We ran PBEsol on K2Ag2TiS4 [C2] and found that its atomic volume is 24.6 Å^3/atom.

When silver indium diselenide [P3m1] is calculated with WC, the atomic volume is 27.6 Å^3/atom. In experiments on AgInSe2 (I-42d), the volume is 27.27 Å³/atom (diffraction).

We ran r²SCAN on Ta2Ir5Co [Amm2] (-0.5% biaxial strain parallel to (001)) and found that its atomic volume is 14.4 Å^3/atom.

We ran HSE06+D3(BJ) on C12H12Cl4CuN2 [P-1] and found that its atomic volume is 11.3 Å^3/atom. As measured, it has a volume of 11.58 Å³/atom (273 K, diffraction).

We ran r²SCAN on Ba4YSbO8 [Cmmm] and found that its atomic volume is 17.1 Å^3/atom.

When PtAg5 [P-62m] is calculated with MACE-MPA-0 (machine-learned potential), the atomic volume is 17.5 Å^3/atom.

When C22H4F8O2 [P-1] (at 4 GPa) is calculated with HSE06+D3(BJ), the atomic volume is 9.2 Å^3/atom. When C22H4F8O2 (P-1) at ambient pressure is measured, the volume is 11.08 Å³/atom (296 K, diffraction).

When AgCu6Ge [P-6m2] is calculated with MS1, the atomic volume is 12.4 Å^3/atom.

We ran PET-OMat-S (machine-learned potential) on Fe7Ni [Pmmm] and found that its atomic volume is 11.5 Å^3/atom.

When CoNi3 [P-6m2] (+0.5% biaxial strain parallel to (0001)) is calculated with N12, the atomic volume is 10.5 Å^3/atom.

We ran PBEsol on Cu2ZnCdGa2S6 [P1] (-1.2% biaxial strain parallel to (001)) and found that its atomic volume is 19.1 Å^3/atom.

When Ti6RuBi [Pm-3] (at 6 GPa) is calculated with PET-OMat-S (machine-learned potential), the atomic volume is 16.4 Å^3/atom.

We ran MACE-MPA-0 (machine-learned potential) on V3Ni [Pm-3n] and found that its atomic volume is 12.6 Å^3/atom.

We ran r²SCAN on InGaSe3 [P63/mmc] and found that its atomic volume is 24.9 Å^3/atom.

When CoNi3Al4 [Pmmm] (-1% biaxial strain parallel to (100)) is calculated with MEAM (force field), the atomic volume is 11.8 Å^3/atom.

When PNS2Cl6 [Immm] is calculated with PET-OMAD-S+D3(BJ) (machine-learned potential), the atomic volume is 21.5 Å^3/atom.

We ran r²SCAN on WTeO6 [P6/mmm] (+2.4% biaxial strain parallel to (11-20)) and found that its atomic volume is 15.2 Å^3/atom.

When HfZr3Mo2Si4 [Immm] is calculated with PBEsol, the atomic volume is 16.6 Å^3/atom.

We ran PBEsol on RuCoAl [Cmcm] and found that its atomic volume is 12.5 Å^3/atom.

We ran HSE06 on Y5ScNi2Zn4 [C2/m] (+2% biaxial strain parallel to (001)) and found that its atomic volume is 21.6 Å^3/atom.

When MgCd2SSe2 [Imm2] is calculated with MACE-MPA-0 (machine-learned potential), the atomic volume is 27.8 Å^3/atom.

We ran PBEsol on HfNi3Si4 [Pm] (-3% biaxial strain parallel to (010)) and found that its atomic volume is 13.1 Å^3/atom.

We ran r²SCAN+D4 on silicon dioxide [P6322] and found that its atomic volume is 15.7 Å^3/atom. In experiments on SiO2 (P3221), the volume is 12.56 Å³/atom (298 K, diffraction).

We ran PBEsol on UHg2 [P6/mmm] (+2.4% biaxial strain parallel to (0001)) and found that its atomic volume is 22.6 Å^3/atom. As measured, unstrained UHg2 (P6/mmm) has a volume of 23.00 Å³/atom (diffraction).